Computed values

## Pb2AlTaO6 [Pmm2]
B3LYP results
calculated minimum direct energy gap: 2.922 eV

## CdZn3O4 [R3m], at 3 GPa
HSE06 results
lowest q = 0 optical phonon frequency ν_opt (minus sign if imaginary): 44.08 cm-1

## Co₂PdAl₃ [P4/mmm]
AM05 results
mean atomic volume: 12 Å^3/atom

## Sr₂CdTeO₆ [Fm3̄m], on the lattice of Ba2CdTeO6
PBEsol results
calculated E_gap: 1.0 eV
measured: unstrained Sr2CdTeO6 (P21/c): band gap = 3.8 eV (powder, diffuse reflectance)

## cesium hexaiodotellurate(IV) [Fm3̄m]
HSE06 results
calculated minimum direct energy gap: 2.335 eV

## In₄AlAs₃Sb₂ [R3m], -0.75% biaxial strain in the (0001) plane
HSE06 results
mean atomic volume: 30 Å^3/atom

## Sc₂Ga [I4/mmm]
AM05 results
mean atomic volume: 20 Å^3/atom

## magnesium dioxide [Pa3̄]
r2SCAN+D3(BJ) results
mean atomic volume: 9 Å^3/atom